DFT results

Crystal  Symmetry  Case  Functional  Remark  Result  measured
Hf<sub>3</sub>Tl<sub>4</sub>O<sub>12</sub>  P-1  -  DFT-r2SCAN  -  density 10.22 g/cm³; energy above competing phases 63 meV/atom; cohesive energy 5.39 eV/atom  -
AgAsSe<sub>2</sub>  P-1  -  DFT-PBEsol  -  bulk modulus 22 GPa  -
L12 cerium trialuminide  -  -  DFT-r2SCAN  -  bulk modulus 70 GPa  CeAl3 (P63/mmc): bulk modulus 41 GPa (high-pressure equation of state)
Mg<sub>2</sub>SrN<sub>2</sub>  P-3m1  -  DFT-HSE06  -  computed least direct gap 2.95 eV; density 3.83 g/cm³; energy above competing phases -22 meV/atom  -
silicon carbide  P6<sub>3</sub>/mmc  -  DFT-r2SCAN  -  volume 10.5 Å³ per atom  SiC (R3m): volume 10.34 Å³/atom (diffraction)
Pd2CuAl  I4/mmm  (100) surface  DFT-r2SCAN  -  surface energy 1.73 J/m²  -
Zn<sub>2</sub>La<sub>2</sub>SbAsO<sub>2</sub>  Pmma  -  DFT-HSE06  -  computed band gap 0.99 eV  -
indium(III) oxide  Pbcn  -  DFT-r2SCAN  -  shear modulus 75 GPa; Young's modulus 198 GPa  In2O3 (phase not stated): Young's modulus 160.03 GPa (film, 298 K, crystallised by plasma bombardment at -800 V bias, on glass, 30 nm indentation depth, nanoindentation)
Ba<sub>2</sub>As  R3m  -  r2SCAN+rVV10  the magnetic order is undecided  net moment 0.28 μB per atom  -
SnNiZnO<sub>4</sub>  Imma  -  r2SCAN+U  -  volume 11.4 Å³ per atom  -
neodymium(III) oxide  R-3c  -  DFT-HSE06  4f levels left out  computed least direct gap 5.60 eV; computed band gap with spin-orbit coupling 5.20 eV  Nd2O3 (Ia-3): optical gap 4.8 eV (give or take 0.1, at an unstated temperature, by spectroscopic ellipsometry, on an epitaxial film); Nd2O3 (P-3m1): band gap 4.6 eV
Rh<sub>6</sub>Pt<sub>3</sub>Se<sub>16</sub>  P2/m  -  r2SCAN+rVV10  -  volume 20.0 Å³ per atom  -
Al<sub>7</sub>Ir<sub>4</sub>Ru<sub>8</sub>Cs<sub>2</sub>Ge<sub>3</sub>Si<sub>2</sub>  I4/mmm  -  DFT-r2SCAN  -  density 7.99 g/cm³; energy above competing phases 84 meV/atom; cohesive energy 5.49 eV/atom; states at Fermi level 0.52 per eV per atom  -
GaGeS  R-3m  -  optB86b-vdW  -  energy of formation -0.40 eV per atom  -
Hf2B3Bi  Cmcm  -  a learned potential, on a structure that the potential relaxed and DFT didn't  -  volume by a learned potential, on a structure that it relaxed and DFT didn't 14.29 Å³ per atom; formation energy by a learned potential, on a structure that it relaxed and DFT didn't -0.778 eV per atom; energy above rivals by a learned potential, on a structure that it relaxed and DFT didn't 88 meV per atom  -
Al<sub>5</sub>Zn<sub>4</sub>CsTe<sub>12</sub>  P1  -  r2SCAN+rVV10  -  shear modulus 19 GPa; Young's modulus 47 GPa  -